Simulation summary

Calculations on the (11-20) surface of Sc2Al (space group P63/mmc) (4.9 Å film) with DFT-LDA yield a density of states within about 0.2 eV of the Fermi level of 1.917 states/eV per atom. Calculations on Co1 Pd1(100) surface (space group Pmmn) (6.6 Å thin film) with DFT (PBEsol) yield a work function of 4.56 eV. Calculations on C6 Hf1 Nb3 Ti2(100) surface (space group C2/m) (6.6 Å thin film) with AM05 (remark: doubtful: it includes the strain energy of another functional's geometry) yield a surface energy of 1.81 J/m2. With DFT (PBEsol), we obtain for a Hf substitutional on Nb (site 5 of 6) in As1 Nb2 P1 (space group Cm) (x_Hf = 8.33%) a lattice constant a of 12.00 Å, a lattice constant b of 3.372 Å, a lattice constant c of 10.21 Å, a mean distance from the doped site to its 6 nearest neighbours of 2.609 Å and a change in volume per atom of 0.991 %. With HSE06@PBE, we obtain for Al1 Ga1 N2(010) surface (space group Pmc2_1) (16.5 Å thin film) a calculated smallest direct gap of 3.550 eV. With TPSS, we obtain for Si3Ge2Sn (space group P3m1) a calculated gap between filled and empty levels of 0.057 eV. Calculations on In1 La2 O6 Sc1(010) surface (space group P2_1/c) (5.9 Å thin film) with WC yield an ionization energy of 5.26 eV. Calculations on Li2MgSnGe2 (space group R3m) with PET-MAD-S 1.6 (machine-learned potential) yield a lowest optical phonon at the zone centre (negative if imaginary) of 62.95 cm⁻¹. With PET-MAD-S 1.6 (machine-learned potential), we obtain for the (11-20) surface of CsNaCl2 (space group R-3m) (6.7 Å film) a surface energy of 0.22 J/m2. With DFT-LDA, we obtain for the (100) surface of LiMnAs (space group P4/nmm) (9.6 Å film) (remark: not the ground state) a net moment of 0.67 μB/atom. With DFT (PBEsol), we obtain for wurtzite InP(10-10) surface (14.6 Å thin film) an electron affinity of 4.38 eV. As measured, InP (F-43m) has an electron affinity of 4.4 eV (300 K). Calculations on a sheet of rhombohedral BN (4 monolayers) with HSE06@PBE yield a calculated smallest direct gap of 5.647 eV. Measurements on BN (hexagonal (layered), P63/mmc) find a smallest direct gap of 6.42 eV (film, 300 K, photocurrent excitation spectroscopy). With HSE06 hybrid DFT, we obtain for the (100) surface of Li3Cl2I (space group I4/mmm) (5.8 Å film) (remark: doubtful: the cell's symmetry or starting geometry may have kept it from a lower structure) an electron affinity of 1.87 eV. Calculations on Rb2 S3(100) surface (space group Cmc2_1) (3.8 Å thin film) with HSE06@PBE yield a calculated smallest direct gap of 2.578 eV. With DFT-LDA, we obtain for a neutral vacant Li site in ferroelectric LiNbO3 (simulation box of 40 atoms) a net spin moment of the cell of 1 μB and a largest spin moment on one atom of 0.106 μB. Calculations on perovskite CaNiH3 with revPBE yield a volume of 9.0 Å³/atom. Experiment gives it a volume of 8.96 Å³/atom (diffraction).